* CaAuC3 (P-3m1): r²SCAN V/N 14.4 Å3/atom
* rhombohedral Zr₅Li₂N₆ (R3̄m): r²SCAN V/N 11.3 Å3/atom
* orthorhombic Ir₉O (Cmcm): r²SCAN V/N 14.2 Å3/atom
* trigonal CdThAs₂ (P3m1): r2SCAN+rVV10 V/N 28.1 Å3/atom
* triclinic CrLiF₆ (P1̄): r2SCAN+U+rVV10 V/N 13.1 Å3/atom
* Ta4Bi (I4/mmm): r2SCAN+rVV10 V/N 21.0 Å3/atom
* tetragonal ZrGeTe (P4/nmm): r2SCAN+rVV10 V/N 21.8 Å3/atom; vs experiment: volume 21.42 Å³/atom (diffraction)
* triclinic CrTa₄₈Si₁₅ (P1): r²SCAN V/N 16.8 Å3/atom
* trigonal copper(I) perrhenate (P3₁21): r²SCAN V/N 16.9 Å3/atom
* rhombohedral Zr₂₀Y₁₇N₄₀ (R3̄m): PBEsol V/N 13.4 Å3/atom
* Tl4HfSe4 (P-1): r2SCAN+rVV10 V/N 28.7 Å3/atom; vs experiment: volume 28.61 Å³/atom (296 K, diffraction)
* PbGaF7 (Imma): r²SCAN V/N 15.8 Å3/atom
* triclinic Ti₇Ga₈PbO₂₈ (P1): HSE06 V/N 12.9 Å3/atom
* LaIrO5 (P-1): r²SCAN V/N 14.7 Å3/atom
* monoclinic SnRhBr₅ (P2₁): r²SCAN V/N 34.6 Å3/atom
* TiHg3 (Cmcm): r²SCAN V/N 21.6 Å3/atom